{"compound": "CdZn2In2O6", "space_group": "R3m, No. 160", "system": "-3% biaxial strain in the (11-20) plane", "method": "DFT (r2SCAN)", "calculated band gap [eV]": 0.93}
{"compound": "GeTe2", "space_group": "P-3m1, No. 164", "method": "HISS", "calculated band gap [eV]": 0.00, "expt.": "GeTe2 (phase not stated): optical gap 0.7 eV (film, crystallised by annealing at 200 C, 100 nm thick, Tauc plot)"}
{"compound": "Sc5Co4Ni", "space_group": "P4/mmm, No. 123", "system": "+2.4% uniaxial strain along [100], other dimensions held", "method": "rMS-RPBEl", "calculated band gap [eV]": 0.00}
{"compound": "Mn2CoGe", "space_group": "F-43m, No. 216", "system": "-1% biaxial strain in the (001) plane", "method": "WC", "remark": "doubtful", "calculated band gap [eV]": 0.00}
{"compound": "SnF2", "space_group": "C2/m, No. 12", "method": "hybrid DFT (HSE06)", "calculated band gap [eV]": 3.08}
{"compound": "LaNbO4", "space_group": "I41/a, No. 88", "system": "+1.6% biaxial strain in the (001) plane, other dimensions held", "method": "DFT-PBEsol", "calculated band gap [eV]": 4.11, "expt.": "LaNbO4 (C2/c): optical gap 4.35 eV (from a fit that allows for excitons, at an unstated temperature, by diffuse reflectance, on a powder)"}
{"compound": "InGa2Al2P5", "space_group": "Imm2", "method": "MN12-SX", "calculated band gap [eV]": 2.06}
{"compound": "HfMoTi2N4", "space_group": "Pmm2, No. 25", "method": "DFT-PBEsol", "calculated band gap [eV]": 0.00}